1. CrN<sub>5</sub>Ti<sub>4</sub> (space group Immm, #71): DFT-PBEsol density 5.703 g/cm³, mean distance to the nearest neighbour 2.075 Å, lattice constant a 2.967 Å, lattice constant b 4.185 Å, lattice constant c 14.70 Å, mean distance from the Cr site to its 6 nearest neighbours 2.070 Å
2. ε-InSe (space group P-6m2): PBE+D3(BJ) lowest optical phonon at the zone centre (negative if imaginary) 20.07 cm⁻¹
3. GePt<sub>2</sub>Si (space group P2<sub>1</sub>, #4): DFT-PBE density of states within about 0.2 eV of the Fermi level 0.228 states/eV per atom
4. LiAsF6 (space group R-3), +2.25% shear strain between [11-20] and [1-100]: DFT-HSE06 computed smallest direct gap 7.555 eV
5. cubic NdNiO<sub>3</sub>, at 3 gigapascals: DFT-PBEsol magnetic moment 0.55 μB/atom
6. PtS<sub>4</sub>Sn (space group P-3m1, #164), +1.5% isotropic strain within the (0001) plane: PBE0 computed smallest direct gap 2.614 eV
7. O<sub>4</sub>SiSn (space group P2<sub>1</sub>, #4): SevenNet-0 (machine-learned potential) shear modulus (Hill average) 15.21 GPa, Young's modulus (Hill average) 31.81 GPa
8. Te<sub>2</sub>Zr (space group P-3m1, #164), +1.5% isotropic strain within the (0001) plane: LDA (VWN) density of states within about 0.2 eV of the Fermi level 0.328 states/eV per atom, mean Fermi velocity 4.948 10⁵ m/s
9. zinc-blende AlP, +2.25% isotropic strain within the (001) plane: DFT-PBE (remark: without LO-TO splitting) highest zone-center phonon 418 cm-1 [experimental value: unstrained AlP (F-43m): zone-centre TO phonon = 54.3 meV, or 438 cm⁻¹]
10. Na<sub>4</sub>O<sub>5</sub>Te (space group P-1, #2): DFT-PBEsol volume 12.3 Å³/atom [experimental value: volume = 11.88 Å³/atom (diffraction)]
11. Se<sub>2</sub>SnZn (space group P4mm, #99), cell parameters taken from SnZnS<sub>2</sub>: rev-vdW-DF2 density of states within about 0.2 eV of the Fermi level 0.269 states/eV per atom, mean Fermi velocity 4.988 10⁵ m/s
12. Cl<sub>2</sub>KTl (space group P-3m1, #164): DFT (LDA) bulk modulus 26 GPa
13. LiNbO<sub>3</sub> (space group C2/m, #12), +1% uniaxial deformation along [010]: DFT-PBEsol lattice constant a 5.009 Å, lattice constant b 9.726 Å, lattice constant c 5.049 Å, density 4.067 g/cm³, mean distance to the nearest neighbour 1.964 Å, shortest distance from Li to its first shell of neighbours 2.032 Å [experimental value: unstrained LiNbO3 (R3c): density = 4700 kg/m³, or 4.7 g/cm³ (single crystal, trigonal 3m)]
14. O<sub>5</sub>TiW (space group Amm2, #38): DFT-PBEsol lattice constant a 3.760 Å, lattice constant b 3.801 Å, lattice constant c 12.67 Å, density 5.715 g/cm³, mean distance to the nearest neighbour 1.883 Å
15. α-quartz SiO2 (space group P3221), -2% biaxial strain in the (0001) plane: DFT-PBE (remark: without LO-TO splitting) highest zone-center phonon 1133 cm-1 [experimental value: unstrained SiO2 (P3221): highest zone-centre phonon = 1157 cm⁻¹ (1.5 K, infrared reflectivity fit)]
16. B2 AlFe, +1.6% biaxial strain in (001), no Poisson relaxation: revPBE computed band gap 0.00 eV [experimental value: unstrained AlFe (Pm-3m): band gap = 0 eV (metallic, no gap)]
17. W2SSe3 (space group Pmn21): r2SCAN+D3(BJ) lattice constant a 3.266 Å, lattice constant b 12.96 Å, lattice constant c 5.650 Å, density 8.842 g/cm³, mean distance to the nearest neighbour 2.487 Å, shortest distance from S to its first shell of neighbours 2.410 Å
18. Ni<sub>4</sub>ZnZr (space group F-43m, #216), +0.8% uniaxial deformation along [001]: DFT-PBEsol density of states within about 0.2 eV of the Fermi level 0.619 states/eV per atom, energy relative to the unstrained cell 0.348 meV/atom, uniaxial stress, positive in tension 1.373 GPa
19. delafossite CuInO<sub>2</sub>: DFT-PBE volume 14.5 Å³/atom [experimental value: volume = 13.60 Å³/atom (diffraction)]
20. O<sub>6</sub>RbW<sub>2</sub> (space group Fm-3m, #225), -1.5% isotropic strain within the (001) plane: SevenNet-l3i5 (machine-learned potential) volume 13.4 Å³/atom
21. CuH<sub>2</sub>NaS<sub>2</sub> (space group Pccm, #49), +0.5% isotropic strain within the (010) plane: PET-OMat-S+D3(BJ) (machine-learned potential) (remark: doubtful: it relaxed to a cell whose proportions differ from the given one's by over 8%) volume 15.3 Å³/atom
22. Br<sub>2</sub>Cl<sub>3</sub>F<sub>3</sub> (space group Cm, #8), +1.5% isotropic strain within the (001) plane: DFT (LDA) (remark: doubtful: it relaxed to a cell whose proportions differ from the given one's by over 8%) hole mass (harmonic mean over directions) 1.899 m_e, energy relative to the unstrained cell 0.495 meV/atom, mean in-plane stress, positive in tension 0.238 GPa
23. CdHg<sub>2</sub>Te<sub>3</sub> (space group P3m1, #156): DFT-PBE volume 36.7 Å³/atom
24. Co<sub>10</sub>CuNi (space group P3m1, #156): DFT-PBE volume 11.0 Å³/atom
25. alpha-TiNBr (space group Pmmn), +0.75% biaxial strain in the (001) plane: DFT (LDA) volume 17.1 Å³/atom [experimental value: unstrained TiNBr (Pmmn): volume = 18.26 Å³/atom (diffraction)]
26. Ruddlesden-Popper Ba2ZrO4 (space group I4/mmm): DFT-PBEsol lowest optical phonon at the zone centre (negative if imaginary) 82.74 cm⁻¹, mean electronic relative permittivity 4.574, long-wavelength refractive index (mean over directions) 2.139, birefringence (extraordinary less ordinary index) 0.033
27. Ag<sub>3</sub>AsLi<sub>3</sub>Sb (space group P3m1, #156): DFT-PBEsol density of states within about 0.2 eV of the Fermi level 0.087 states/eV per atom
28. Al<sub>2</sub>FeO<sub>4</sub> (space group I4<sub>1</sub>/amd, #141): DFT-r2SCAN largest spin moment on one atom 3.570 μB
29. LaGa2 (space group P6/mmm), on the lattice of SrGa2: DFT-PBEsol mean distance to the nearest neighbour 2.791 Å, mean distance from the La site to its 12 nearest neighbours 3.419 Å
30. 2H-AgInO<sub>2</sub> (space group P6<sub>3</sub>/mmc, #194), -3% biaxial strain in (0001), no Poisson relaxation: DFT-PBE mean distance to the nearest neighbour 2.098 Å, shortest distance from O to its first shell of neighbours 2.073 Å, longest distance from O to its first shell of neighbours 2.174 Å
31. F<sub>7</sub>Li<sub>3</sub>Mn<sub>2</sub> (space group C2/c, #15): PBE+U magnetic moment 0.00 μB/atom
32. Bi<sub>2</sub>Cd<sub>3</sub>Cl<sub>8</sub>S<sub>2</sub> (space group C2/m, #12): PET-OMAD-S+D3(BJ) (machine-learned potential) formation energy -0.97 eV/atom